DFT results

r2SCANh gives TiTa2ON4 (Pmma) an average volume per atom of 12.2 Å³/atom. Measurements on AgI (P6mm) find a volume of 34.45 Å³/atom (diffraction). r2SCAN+rVV10 gives NaCl-type AgI an average volume per atom of 27.9 Å³/atom. DFT-r2SCAN predicts that monoclinic MgB2C4 (C2/c, No. 15) has an average volume per atom of 9.6 Å³/atom. DFT-r2SCAN gives rhombohedral NaTiC2N4 (R-3m, No. 166) an average volume per atom of 11.6 Å³/atom. DFT-r2SCAN predicts that Ta2ReMn (Fm-3m) has an average volume per atom of 15.3 Å³/atom. DFT-r2SCAN predicts that monoclinic MoSc2N4 (P2/c, No. 13) has an average volume per atom of 12.1 Å³/atom. DFT-r2SCAN gives Ba5TbTe3 (Cm) an average volume per atom of 49.6 Å³/atom. r2SCAN+rVV10 gives trigonal Zr2As2Te (P-3m1, No. 164) an average volume per atom of 23.4 Å³/atom. r2SCAN+rVV10 predicts that monoclinic CoGeNS2 (C2/m, No. 12) has an average volume per atom of 14.0 Å³/atom. DFT-r2SCAN predicts that orthorhombic Ti5B9C (Amm2, No. 38) has an average volume per atom of 8.4 Å³/atom. r2SCAN+U gives CuMgNi2O4 (C2/m) an average volume per atom of 9.4 Å³/atom. DFT-r2SCAN gives tetragonal AlBaNaTeO6 (P4/nmm, No. 129) an average volume per atom of 12.2 Å³/atom. DFT-r2SCAN gives monoclinic NbAgSrO4 (Pc, No. 7) an average volume per atom of 14.7 Å³/atom. DFT-r2SCAN predicts that Nb7C2 (C2/m) has an average volume per atom of 15.4 Å³/atom. DFT-r2SCAN gives Hf3O5 (P21/c) an average volume per atom of 12.5 Å³/atom. DFT-r2SCAN predicts that Mg4HfN4 (Pnnm) has an average volume per atom of 13.1 Å³/atom.